Calculated properties

The V_Y^× defect in sodium calcium yttrium selenide (Na3CaYSe4) [P-43m] (relative to the pure elements, supercell of 36 atoms) was studied in PBE, where its defect formation energy equals 7.62 eV.
Within PBE, the V_Zr^× defect (site 1 of 2) in hafnium zirconium oxide (HfZr3O8) [Pmm2] (24-atom supercell) is found to have a M_tot per cell of 3.999 μB and a maximum local spin moment of 0.581 μB.
Within PBE+D3(BJ), a (110) slab of InAs (indium monoarsenide) (around 11 angstroms thick, outermost arsenic swapped out for antimony) is found to have an ionization potential of 4.43 eV.
hcp copper(10-10) (8.7-Å-thick slab) was studied in PBEsol, where its calculated electronic band gap equals 0.00 eV. In the lab, bulk Cu (Fm-3m) shows a band gap of 0 eV (a metal, no gap).
The As_P defect in P1 Pb1 S4 Tl1 [Pnma] (1 in every 4 substituted) was studied in PBEsol, where its lattice parameter along the a axis equals 12.50 Å, its b-axis length equals 6.531 Å, its unit-cell edge length c equals 8.471 Å, its average distance from the dopant site to its 4 nearest neighbors equals 2.178 Å and its relative change in volume per atom equals 0.744 %.
B1 zirconium(III) nitride(001) (13.8-Å-thick slab) was studied in PBE, where its surface energy per unit area equals 1.35 J/m².
Within PBE, HfPtGe2 [Pmn21] is found to have a V/N of 18.3 Å³ per atom.
Ge1 Si1 W1(110) [I4mm] (9.3-Å-thick slab) was studied in MACE-MPA-0 (machine-learned potential), where its surface energy per unit area equals 1.51 J/m².
Within PBE, the N_i^× defect in L11 PtCu [R-3m] (32-atom supercell) is found to have a largest host-atom relaxation distance of 0.138 Å.
Within PBEsol, the (100) surface of MnP-type NiSi [Pnma] (5.1 Å film) is found to have a mean NN distance of 2.263 Å, a slab thickness between the outermost nuclei of 4.183 Å and a smallest interatomic separation of 2.250 Å.
Within revPBE, hcp metallic silver(10-10) [P63/mmc] (12.3-Å-thick slab) is found to have an electronic density of states near the Fermi level (within about 0.2 eV) of 0.281 states/eV per atom.
Al2 As1 P1 [P1] was studied in r2SCAN (remark: doubtful), where its average electron effective mass equals 0.32 m_0.
Within PBE, the V_O^× defect (site 3 of 4) in bismuth titanium tungsten oxide (Bi2TiWO8) [C2] (relative to the pure elements, supercell of 24 atoms) is found to have a defect formation energy of 4.23 eV.
Ge2 Si1(001) [C2/c] (film thickness: 6.5 Å, termination: H) was studied in PBEsol, where its excess energy per unit surface area vs. the bulk and free H2 molecules equals 0.243 J/m².
Within r2SCAN, a sheet of TaS2 is found to have an electronic density of states near the Fermi level (within about 0.4 eV) of 0.614 states/eV per atom.
Within PBEsol, a neutral Sn-on-Ge antisite (site 3 of 3) in SnGe3Si2N8 [Pm] (28-atom cell) is found to have a calculated largest eigenvalue gap in the neighborhood of the Fermi level of 2.010 eV and a calculated electronic gap between occupied and empty levels of 2.010 eV.
The (111) surface of Cs2SnI6 [Fm-3m] (6.7 Å film) was studied in PBEsol+D3(BJ), where its ionization potential equals 5.70 eV. Experimentally, Cs2SnI6 (Fm-3m) has an ionisation energy of 5.94 eV (powder, 300 K, UPS).
Within PBE+D4, a neutral S interstitial in InGa3Se3S [P3m1] (32-atom cell, from the pure elements) (remark: doubtful: it includes the strain energy of another functional's geometry) is found to have a defect formation energy of -0.16 eV.
Within r²SCAN+rVV10, the Te_I defect (6-fold site) in F2 I2 K1 Y1 [R3m] (1 in every 8 substituted) (remark: doubtful: the moment doesn't fit the electron count, so bands are partly filled on this k-mesh) is found to have a M_tot per cell of 0.778 μB and a maximum local spin moment of 0.172 μB.
The (100) facet of titanium molybdenum silicide (TiMoSi2) [Pmn21] (5.9-Å-thick slab) was studied in PBE, where its electronic density of states near the Fermi level (within about 0.2 eV) equals 0.776 states/eV per atom.
scandium gallium indium nitride (Sc2GaIn3N6) [C2/m] was studied in PBEsol (remark: doubtful), where its hole eff. mass (directional harmonic avg.) equals 0.485 m_0.
A (110) slab of intermetallic NiFe (~9 Å slab cut parallel to the {100} planes of the cubic parent structure) was studied in PBE, where its lattice parameter along the a axis equals 3.550 Å, its b-axis length equals 3.582 Å, its mean NN distance equals 2.489 Å and its thickness t measured between outermost atomic centres equals 7.151 Å.
The F_O defect (4-fold site) in Li2GeO3 (lithium metagermanate) [Cmc21] (1 in every 18 substituted) was studied in r²SCAN+D3(BJ), where its M_tot per cell equals 1 μB and its maximum local spin moment equals 0.137 μB.
A 2D sheet of Ge1 S2 Se2 Sn1 [Pm] (1-layer-thick film) was studied in vdW-DF-cx, where its calculated smallest valence-to-conduction band gap at the same k-point equals 0.416 eV.